Simulation summary

compound & symmetry & functional & ΔE$_f$ [eV per atom] & observed \\
\hline
Cu$_2$ZnGeTe$_4$ & I$\bar{4}$2m & r²SCAN & -0.23 & - \\
SmZrSn & I4/mmm & r²SCAN & -0.68 & - \\
Sc$_4$TeS$_2$ & R$\bar{3}$m & r²SCAN+rVV10 & -1.56 & - \\
protoenstatite (MgSiO$_3$) & - & r²SCAN0 & -3.12 & formation enthalpy -1544 kJ/mol (Pbcn, 298 K) \\
Ni3Cu & I4/mmm & r²SCAN & 0.04 & - \\
Al$_2$Si$_2$O$_7$ & C2/c & r²SCAN & -3.15 & Al2Si2O7 (metakaolinite): formation enthalpy -792.7 kcal/mol (298 K) \\
Sc6Ni5 & Immm & r²SCAN & -0.40 & - \\
SrCdB$_2$O$_5$ & C2/c & r²SCANh & -2.58 & - \\
LiSb$_2$Te$_4$ & R$\bar{3}$m & r²SCAN+rVV10 & -0.32 & - \\
GeTe$_2$ & P6$_3$/mmc & r²SCAN+D4 & 0.12 & - \\
RbLa$_3$Se$_4$ & P6$_3$/mmc & r²SCAN+rVV10 & -2.17 & - \\
Ni$_2$Sb$_3$Te & Pm & r²SCAN+rVV10 & -0.21 & - \\
LiNb$_2$O$_5$ & P1 & r²SCAN & -2.74 & - \\
AgMg$_2$GaTe$_4$ & I$\bar{4}$2m & r²SCAN+rVV10 & -0.65 & - \\
Sc3ZrO & R3m & r²SCAN & -1.24 & - \\
CaAl$_2$Si$_2$ & P$\bar{3}$m1 & r²SCAN & -0.36 & - \\
MnCoP & Pnma & r²SCAN & -0.64 & - \\
MgZn4O5 & P3m1 & r²SCAN & -1.89 & - \\
kesterite-type Cu$_2$ZnSnS$_4$ & - & r²SCAN & -0.57 & formation enthalpy -467.6 kJ/mol \\
LaInS$_3$ & Pnma & r²SCAN & -1.63 & - \\
Te$_2$Se & P6$_3$mc & r²SCAN+rVV10 & 0.04 & - \\
BaCdS2 & Pnma & r²SCAN & -1.62 & - \\
BaNi$_2$F$_6$ & Pnma & r²SCAN & -2.89 & - \\
CsSn2(AsO4)3 & R-3c & HSE06 & -1.49 & - \\
Li$_2$Si & R$\bar{3}$m & r²SCAN & -0.23 & - \\
Ru$_4$Rh$_5$ & I4/mmm & r²SCAN & 0.02 & - \\
RbCuO$_2$ & Cmcm & r²SCANh & -1.11 & - \\
Ca$_2$BiH$_2$ & I4/mmm & HSE06 & -0.76 & - \\
TiCuIn & Cmcm & r²SCAN & -0.17 & - \\
ReNi2 & Immm & r²SCAN & 0.01 & - \\
Zr$_2$SiAs$_3$ & P$\bar{4}$m2 & r²SCAN & -0.90 & - \\
trirutile-type NiSb$_2$O$_6$ & - & r²SCAN & -1.52 & - \\